We ran r2SCAN meta-GGA on the Zr₂TaGe₂ (100) surface (No. 127) (3.5 Å film) and found that its mean nearest-neighbour (NN) spacing is 2.752 Å, its film thickness measured between the outermost atomic centers is 2.133 Å and its minimum interatomic distance is 2.623 Å.

When Al substituting for Ge in Ge2SiN4 (I-42d) (25% Al) is calculated with DD-r2SCANH, the theoretical highest occupied to lowest unoccupied eigenvalue gap is 0.000 eV, the net μ_spin per cell is 1 μ_B and the maximum local spin moment is 0.119 μ_B.

When LuPt₅P (No. 123) is calculated with GGA-PBEsol, the average volume per atom is 15.8 Å3/atom.

We ran HSE06 hybrid DFT on a Ni-for-Ag substitution (site 2 of 3) in Ag₅Cu₄ (No. 12) (1 in 20) and found that its density of states within about 0.4 eV of the Fermi energy is 0.258 states/eV per atom.

We ran HISS on the ScCuOS (100) surface (No. 129) (14.4 Å film) (remark: doubtful: the cells may differ in a second way, such as a distortion that only some of them made, so their differences needn't come from the stated change) and found that its electron affinity χ is 1.92 eV.

When a thin film exposing the (112̄0) face of BaPdP (about 8 Å thick (on the ordered crystal's own axes), with Ca for the outermost Ba) is calculated with r2SCAN meta-GGA, the work function Φ is 3.90 eV.

We ran r2SCAN+D3(BJ) on CuAsF₅ (No. 15) (remark: not the ground state) and found that its net spin moment is 0.14 μB/atom.

We ran HISS on the BaTlSb (101̄0) surface (No. 186) (12.6 Å film) and found that its theoretical Eg is 0.66 eV.

We ran r2SCAN meta-GGA on In7GaP6Sb2 (Cm) and found that its a is 8.514 Å, its cell length b is 8.494 Å and its c is 11.99 Å.

We ran HSE06 hybrid DFT on Cl substituting for Te in Rb5NaO2Te (P4/mmm) (1 in 4) and found that its maximum local spin moment is 0.008 μ_B.

When a Sr-for-Rb substitution in elpasolite Rb₂NaCrF₆ (1 in 6) is calculated with r2SCAN0, the theoretical max. energy gap near EF is 3.892 eV, the theoretical highest occupied to lowest unoccupied eigenvalue gap is 0.000 eV, the net μ_spin per cell is 10 μ_B and the maximum local spin moment is 3.009 μ_B.

We ran SevenNet-l3i5 (machine-learned potential) on Li₃AgO₄ (No. 47) and found that its formation energy from the elements is -0.91 eV atom⁻¹.

We ran r2SCAN meta-GGA on a Re-for-Cu substitution in Pt₇Cu (No. 225) (1 in 4) and found that its a is 7.819 Å, its doped-site bond distance d_avg, averaged over the 12 nearest neighbours is 2.747 Å and its volume change per atom is 0.534 %.

We ran r2SCAN meta-GGA on the (110) surface of TiV2Ru (F-43m) (4.2 Å film) and found that its E_surf is 2.53 J m⁻².

When GaAl2PSb2 (Imm2) is calculated with GGA-PBEsol, the hole effective mass mh* harmonically averaged over directions is 0.158 m0, the G_Hill is 34.00 GPa, the Young's modulus (Voigt–Reuss–Hill average) is 86.03 GPa, the Poisson's ratio from the Hill-averaged bulk and shear moduli is 0.265, the longitudinal wave velocity of the polycrystalline aggregate is 4.990 km s⁻¹ and the vt (polycrystal) is 2.821 km s⁻¹.

When the Hf₂RuSi₂ (100) surface (No. 127) (15.6 Å film) is calculated with HSE06 hybrid DFT, the work function Φ is 4.17 eV.

When the PtCu (001) surface (No. 141) (3.8 Å film) is calculated with MEAM (force field), the E_surf is 1.99 J m⁻².

We ran vdW-DF-cx on Co substituting for Ge in Cu2ZnGeTe4 (I-42m) (1 in 4) (remark: doubtful: the moment doesn't fit the electron count, so bands are partly filled on this k-mesh) and found that its net μ_spin per cell is 2.111 μ_B and its maximum local spin moment is 1.786 μ_B.

We ran HSE06 hybrid DFT on the CuZn₂P₂O₈ (001) surface (No. 2) (6.1 Å film) and found that its net spin moment is 0.08 μB/atom.

We ran SCAN+rVV10 on BeZn3S4 (P-43m) and found that its average volume per atom is 18.0 Å3/atom.

We ran r2SCAN meta-GGA on Cu₂HgSnS₄ (No. 42) and found that its average volume per atom is 21.3 Å3/atom.

When the Ta₄ZnGaC₂ (112̄0) surface (No. 187) (6.2 Å film) is calculated with optB88-vdW (remark: doubtful: it includes the strain energy of another functional's geometry), the E_surf is 2.80 J m⁻².

When a neutral vanadium monovacancy in K₂VBr₆ (No. 225) (36-atom cell, from the pure elements) is calculated with GGA-PBEsol (remark: doubtful), the formation energy E_f is 6.64 eV.

When I substituting for S in TiS2 (I41/amd) (1 in 16) is calculated with DFT-LDA (remark: doubtful: it includes the strain energy of another functional's geometry), the ΔE_sub is 0.05 eV.

We ran GGA-PBEsol on the (001) surface of Ba3AuAg3 (C2/m) (15.9 Å film) and found that its theoretical Eg is 0.00 eV.

When MgZn2O3 (alloy, P63mc) is measured, the band gap is 3.99 eV (film, optical transmission). When a neutral Mg monovacancy (site 2 of 2) in MgZn₂O₃ (No. 38) (24-atom cell) is calculated with HSE06 hybrid DFT (remark: doubtful: the moment doesn't fit the electron count, so bands are partly filled on this k-mesh), the theoretical max. energy gap near EF is 1.714 eV, the theoretical highest occupied to lowest unoccupied eigenvalue gap is 0.000 eV, the net μ_spin per cell is 1 μ_B and the maximum local spin moment is 0.547 μ_B.

When MgYRh (No. 157) is calculated with r2SCAN meta-GGA, the density of states within about 0.4 eV of the Fermi energy is 0.521 states/eV per atom.

When MgZnCdHgTe₄ (No. 82) is calculated with HSE06 hybrid DFT, the average electron effective mass is 0.11 m0.

We ran r2SCAN meta-GGA on Mg₂Cd₄S₄TeSe (No. 8) and found that its average electron effective mass is 0.17 m0.

When the (001) surface of NbPtGe (Pnma) (7.5 Å film) is calculated with optB88-vdW, the work function Φ is 4.58 eV.

We ran HISS on the FrK₂As (110) surface (No. 225) (8.8 Å film) (remark: doubtful: it includes the strain energy of another functional's geometry) and found that its E_surf is 0.28 J m⁻².

When CdPb₅S₆ (No. 12) is calculated with PET-OMat-S (machine-learned potential), the incompressibility is 54 GPa.